Computed values

## simple cubic selenium
DFT (r2SCAN) results
volume: 22.2 Å³ per atom
measured: Se (P21/c): volume = 30.13 Å³/atom (diffraction)

## AlIn$_3$Sb$_2$Bi$_2$ (Fmm2)
optB88-vdW results
volume: 30.6 Å³ per atom

## SrLaCuBO$_5$ (P4bm)
DFT (r2SCAN) results
volume: 12.5 Å³ per atom

## SnGe2SiO8 (Pm)
MACE-MPA-0 (machine-learned potential) results
volume: 10.0 Å³ per atom

## Ga$_2$Al$_2$P$_3$As (Cm)
PET-OMat-S (machine-learned potential) results
volume: 21.5 Å³ per atom

## Pb$_4$SeS$_3$ (Pm$\bar{3}$m)
DFT-PBE results
volume: 27.9 Å³ per atom

## orthorhombic ruthenium diboride
DFT-PBEsol results
volume: 8.8 Å³ per atom
measured: volume = 8.97 Å³/atom (diffraction)

## HfWO$_5$ (Pm)
MACE-MPA-0 (machine-learned potential) results
volume: 14.6 Å³ per atom

## SnSiC$_2$ (P$\bar{4}$m2)
LAK results
volume: 13.2 Å³ per atom

## IrPtGe$_2$ (Pmc2$_1$)
PET-MAD-S 1.6 (machine-learned potential) results
volume: 16.1 Å³ per atom

## Se$_2$S (C2)
PBE+D3(BJ) results
volume: 23.9 Å³ per atom

## baddeleyite-type hafnium oxide
DFT (LDA) results
volume: 11.0 Å³ per atom
measured: volume = 11.53 Å³/atom (diffraction)

## LiSbTe$_2$ (R$\bar{3}$m)
DFT-PBEsol results
volume: 27.4 Å³ per atom

## GeSi$_9$ (Cm)
DFT-PBEsol results
volume: 20.3 Å³ per atom

## monoclinic InSe (C2/m)
MACE-MPA-0+D3(BJ) (machine-learned potential) results
volume: 26.4 Å³ per atom

## Ta$_3$Nb$_3$AsP$_5$ (Cm)
DFT-PBEsol results
volume: 15.8 Å³ per atom

## orthorhombic tridymite (silica) (C222$_1$)
DFT-PBE results
volume: 15.7 Å³ per atom
measured: volume = 15.08 Å³/atom (diffraction)

## ScGaN$_2$ (P3m1)
DFT (LDA) results
volume: 12.5 Å³ per atom

## AlBP$_2$ (P$\bar{4}$m2)
PET-OMat-S (machine-learned potential) results
volume: 16.0 Å³ per atom

## AlGa (P4/mmm)
DFT-PBEsol results
volume: 16.8 Å³ per atom

## KRbSn$_2$O$_3$ (R$\bar{3}$m)
PBE+D3(BJ) results
volume: 22.3 Å³ per atom

## TiCo (Pm$\bar{3}$m)
DFT-PBEsol results
remark: doubtful
volume: 12.7 Å³ per atom

## In2GaSb3 (I-4m2)
DFT-PBE results
volume: 34.0 Å³ per atom

## Al2Cl5F (I4/mmm)
DFT-PBEsol results
volume: 22.2 Å³ per atom

## La4Pb3 (I-43d)
MACE-MPA-0 (machine-learned potential) results
volume: 34.6 Å³ per atom
measured: volume = 33.81 Å³/atom (diffraction)

## Cs$_3$OI (P6$_3$/mmc)
DFT-PBE results
volume: 44.0 Å³ per atom

## Na$_2$TaNbO$_6$ (C2)
optB88-vdW results
volume: 13.7 Å³ per atom

## Ag$_3$PtAu$_2$ (C2)
DFT-PBEsol results
volume: 16.4 Å³ per atom

## TiW (Cmmm)
DFT-PBEsol results
volume: 15.6 Å³ per atom

## NaCl-type lanthanum monoselenide
DFT (r2SCAN) results
volume: 28.4 Å³ per atom
measured: volume = 27.82 Å³/atom (diffraction)

## Li$_4$Ta$_3$NbO$_{12}$ (R3)
MACE-MPA-0 (machine-learned potential) results
volume: 10.9 Å³ per atom

## Al$_3$InSb$_4$ (P$\bar{4}$3m)
DFT-PBEsol results
volume: 30.5 Å³ per atom